First-principles data

Task: estimate the AM05 result for Zn2SSe (P-4m2).
Answer: calculated VBM–CBM gap 1.4 eV

Task: estimate the HSE06 result for AsGa₃PSb (Imm2).
Answer: calculated VBM–CBM gap 1.3 eV

Measurements on unstrained As2S6SnTl2 (P-3) find an optical gap of 1.68 eV (at an unstated temperature, by diffuse reflectance).
Task: estimate the HSE06@PBE result for erniggliite (As₂S₆SnTl₂) (uniaxially strained by +1.5% along [0001], zero transverse strain).
Answer: calculated VBM–CBM gap 1.7 eV

Q: What does PBEsol give for OsSe₂ (Pnnm)?
A: The calculated VBM–CBM gap is 0.4 eV.

In the lab, unstrained AlLaO3 (R-3c) shows a band gap of 5.6 eV (single crystal, optical measurement).
Task: estimate the HSE03 result for cubic AlLaO₃ (+1% equibiaxial strain in (111)).
Answer: calculated VBM–CBM gap 4.5 eV

Q: What does PBE give for LiCuHBr (P3m1)?
A: The calculated VBM–CBM gap is 1.0 eV.

Measurements on Mg0.25Zn0.75O (alloy, wurtzite, P63mc) find a band gap of 3.8 eV (film, 300 K, optical absorption).
Q: What does HSE06 give for MgO₄Zn₃ (R-3m)?
A: The calculated VBM–CBM gap is 3.2 eV.

As measured, I2Pb (P63mc) has a band gap of 2.44 eV (nanostructure, 27 nm, band-edge photoluminescence peak wavelength).
Q: What does GW (G0W0 from PBE) give for 4H-I₂Pb?
A: The calculated VBM–CBM gap is 3.1 eV.

Task: estimate the HSE06 result for SiSr₂ (Fm-3m) (at the lattice parameters of Ca₂Si).
Answer: calculated VBM–CBM gap 0.5 eV

Task: estimate the HSE06 result for a two-dimensional crystal of Cd₂ISb.
Answer: calculated VBM–CBM gap 0.7 eV

Experimentally, unstrained Se2Sn (P-3m1) has a band gap of 1.2 eV (300 K, optical absorption).
Task: estimate the GW (G0W0 from PBE) result for 1T-Se₂Sn (-1% equibiaxial strain in (0001)).
Answer: calculated VBM–CBM gap 0.8 eV

Q: What does PBEsol give for Y3Sc4GaN8 (Pmmm) (+1% uniaxial strain along [100]) (remark: doubtful: the gap is so narrow that the bands may be crossed or inverted)?
A: The calculated VBM–CBM gap is 0.1 eV.

When LaLuO3 (Pnma) is measured, the optical gap is 5.6 eV (at an unstated temperature, on a single crystal).
Q: What does HSE06@PBE give for LaLuO3 (P-3m1)?
A: The calculated VBM–CBM gap is 5.4 eV.

Task: estimate the PBEsol result for AlGaN₂ (Pmn2₁).
Answer: calculated VBM–CBM gap 2.9 eV

Q: What does HSE03 give for GeIn₂MnTe₅ (P3m1)?
A: The calculated VBM–CBM gap is 0.0 eV.

Q: What does r2SCAN give for CoCu₃Ni₂Sn₂ (Pm) ([100] axis strained uniaxially by -1.5%)?
A: The calculated VBM–CBM gap is 0.0 eV.

Task: estimate the LDA result for Si₆Ta₂Ti (C222) ([010] axis strained uniaxially by -3%).
Answer: calculated VBM–CBM gap 0.0 eV

Experiment gives unstrained P2Zn3 (P42/nmc) a band gap of 1.5 eV (300 K, direct).
Q: What does HSE06@PBE give for α-P₂Zn₃ (P4₂/nmc) ([100] axis strained uniaxially by +1.6%)?
A: The calculated VBM–CBM gap is 0.9 eV.

Task: estimate the LDA (VWN) result for CoPtSi₂ (Pmn2₁).
Answer: calculated VBM–CBM gap 0.0 eV

In experiments on Sn (Fd-3m), the band gap is 0.0 eV (α (gray tin), zero-gap).
Q: What does optB86b-vdW give for α-Sn?
A: The calculated VBM–CBM gap is 0.0 eV.

Task: estimate the PBEsol result for Al₄As₃Sb (Amm2).
Answer: calculated VBM–CBM gap 0.7 eV

When unstrained Si (crystalline, Fd-3m) is measured, the band gap is 1.1 eV.
Q: What does HSE03 give for R8 Si (R-3) (+1% equibiaxial strain in (0001))?
A: The calculated VBM–CBM gap is 0.2 eV.

In the lab, unstrained O2Zr (tetragonal, P42/nmc) shows a band gap of 5.8 eV.
Task: estimate the GW (G0W0 from PBE) result for tetragonal O₂Zr (+2% equibiaxial strain in (001)).
Answer: calculated VBM–CBM gap 5.0 eV

Q: What does r2SCAN give for MoW₆ (Fmmm)?
A: The calculated VBM–CBM gap is 0.0 eV.